Within vdW-DF-cx, Pd5Pt in P4/mmm is found to have a theoretical band gap of 0.00 eV.
Au3Ag2 in I4/mmm was studied in DFT (PBEsol), where its theoretical band gap equals 0.00 eV.
Ga3PAsSb in Imm2 (lattice parameters set to Al3PAsSb values) was studied in DFT (PBEsol), where its theoretical band gap equals 0.19 eV.
Zr4RhCu in Cmmm was studied in HSE06 hybrid DFT, where its theoretical band gap equals 0.00 eV.
Mn2CoGa in F-43m was studied in rSCAN, where its theoretical band gap equals 0.00 eV. In the lab, it shows a band gap of 0 eV (metallic, no gap).
Within r2SCAN meta-GGA, RhPd3Zn4 in P4/mmm is found to have a theoretical band gap of 0.00 eV.
ordered RaSr0.5Ca0.5Br4 in C2/m was studied in optB86b-vdW, where its theoretical band gap equals 3.92 eV.
Within M06-SX, MgZn2O3 in I-4m2 (at 15 GPa) is found to have a theoretical band gap of 3.79 eV. In experiments on MgZn2O3 (alloy, P63mc), the band gap is 3.99 eV (film, optical transmission).
Within DFT (PBEsol), MgTe in F-43m (-1.2% uniaxial strain along [001]) is found to have a theoretical band gap of 2.33 eV. As measured, unstrained MgTe (F-43m) has a band gap of 3.5 eV (quoted in the Experimental column of Table 1).
Within B3PW91, BaCdO2 in R-3m is found to have a theoretical band gap of 3.24 eV.
CaZr2TeO8 in Cmmm was studied in r²SCAN+rVV10, where its theoretical band gap equals 2.88 eV.
Within DFT (PBEsol), MgYScPt2 in I-4m2 (+1.5% (001) biaxial strain, out-of-plane dimension fixed) is found to have a theoretical band gap of 0.00 eV.